Calculated properties

MACE-MPA-0 (machine-learned potential) run on bcc sodium finished: volume per atom = 36.6 Å³ per atom; vs experimental value: volume 37.71 Å³/atom (5 K, diffraction)
r²SCAN run on CuMo5 (C2/m) finished: volume per atom = 15.2 Å³ per atom
MACE-MPA-0+D3(BJ) (machine-learned potential) run on TiS3 (P21/m) (remark: doubtful) finished: volume per atom = 17.2 Å³ per atom; vs experimental value: volume 18.12 Å³/atom (293 K, diffraction)
PET-MAD-S 1.6 (machine-learned potential) run on TaW3B4 (Amm2) finished: volume per atom = 10.5 Å³ per atom
SevenNet-l3i5 (machine-learned potential) run on CuAuF6 (R-3) finished: volume per atom = 13.8 Å³ per atom
GGA-PBEsol run on chalcopyrite copper aluminum ditelluride, ε_[001] = -2.25%, uniaxial finished: volume per atom = 26.7 Å³ per atom
SevenNet-0 (machine-learned potential) run on CrWSi4C6 (P3m1) finished: volume per atom = 10.7 Å³ per atom
r²SCAN run on VZr2NbO8 (Cmm2) finished: volume per atom = 12.0 Å³ per atom